[MS1] Si7C (space group P-4m2), +1% biaxial strain in the (001) plane: mean atomic volume = 17.7 Å³ per atom
[HSE06] GdPd2In (space group Fm-3m), +1% biaxial strain in the (001) plane: mean atomic volume = 20.0 Å³ per atom [lab value: unstrained GdPd2In (Fm-3m): volume 19.27 Å³/atom (diffraction)]
[WC] Na4ZnAs2 (space group R-3m), -2.4% biaxial strain in the (0001) plane: mean atomic volume = 25.7 Å³ per atom
[GFN1-xTB (tight binding)] Pd7Li (space group Fm-3m): mean atomic volume = 15.3 Å³ per atom
[PBEsol] Eu2Ag2Al (space group Immm): mean atomic volume = 24.1 Å³ per atom
[r²SCAN] BeZn2STe2 (space group Imm2): mean atomic volume = 23.4 Å³ per atom
[PET-OMAD-S (machine-learned potential)] TaSi3C4 (space group R3m): mean atomic volume = 11.3 Å³ per atom
[HSE06] K2OsO2Br4 (space group I4/mmm): mean atomic volume = 28.7 Å³ per atom
[PET-OMat-S (machine-learned potential)] Co4Nb3V (space group I4/mmm): mean atomic volume = 13.6 Å³ per atom
[PET-OMat-S (machine-learned potential)] Sn2Si8GeC (space group Cm): mean atomic volume = 21.0 Å³ per atom
[revPBE0] Cd3S2Te (space group I-4m2): mean atomic volume = 29.0 Å³ per atom
[PBEsol] SiPtO4 (space group Cmmm): mean atomic volume = 9.3 Å³ per atom
[r²SCAN] NaIn2GaCl4 (space group P2/m): mean atomic volume = 28.4 Å³ per atom
[MS-B86bl] Ru2PtAl3 (space group Cmmm): mean atomic volume = 13.5 Å³ per atom
[PET-OMAD-S (machine-learned potential)] In6P5As (space group Pmm2): mean atomic volume = 25.9 Å³ per atom
[AM05] ordered Mo0.5W0.5O3 (space group P4/n): mean atomic volume = 13.4 Å³ per atom
[PBEsol] AgTlTe (space group Pnma): mean atomic volume = 26.8 Å³ per atom [lab value: volume 27.44 Å³/atom (diffraction)]
[HSE06] TaRu (space group Cmmm): mean atomic volume = 15.6 Å³ per atom [lab value: TaRu (P4/mmm): volume 15.37 Å³/atom (diffraction)]
[MACE-MPA-0 (machine-learned potential)] ordered MgS0.5Se0.25Te0.25 (space group Cm): mean atomic volume = 26.9 Å³ per atom
[HSE06] Y2NS (space group R3m): mean atomic volume = 17.7 Å³ per atom
[revTPSS] ZrSiC2 (space group P3m1), at 7.5 GPa: mean atomic volume = 12.7 Å³ per atom
[HSEsol] Pt5SiAs (space group P4/mmm): mean atomic volume = 15.1 Å³ per atom
[HSE06] Fr3CsPt2H4 (space group Amm2), +3% biaxial strain in the (100) plane: mean atomic volume = 29.5 Å³ per atom
[r²SCAN] ordered In0.5Al0.5P0.75As0.25 (space group P-4m2): mean atomic volume = 23.6 Å³ per atom
[PBEsol] Ba3Y4O9 (space group R3): mean atomic volume = 16.7 Å³ per atom
[rMS-RPBEl] CaPb3F8 (space group Pm-3m): mean atomic volume = 17.2 Å³ per atom
[PBEsol] Cs2NaRhCl6 (space group Fm-3m): mean atomic volume = 26.5 Å³ per atom
[PET-OMAD-S (machine-learned potential)] TiZn2 (space group P-3m1): mean atomic volume = 14.4 Å³ per atom [lab value: TiZn2 (P63/mmc): volume 15.19 Å³/atom (diffraction)]
[PBEsol] Sc2InYN4 (space group Cm): mean atomic volume = 12.3 Å³ per atom
[PET-MAD-S 1.6 (machine-learned potential)] CaIn2PbCl6 (space group R3): mean atomic volume = 32.1 Å³ per atom
[LDA] SnHg2ZnTe4 (space group P3m1): mean atomic volume = 33.8 Å³ per atom
[PET-OMAD-S (machine-learned potential)] Sr3CdC4N8 (space group R-3m): mean atomic volume = 15.8 Å³ per atom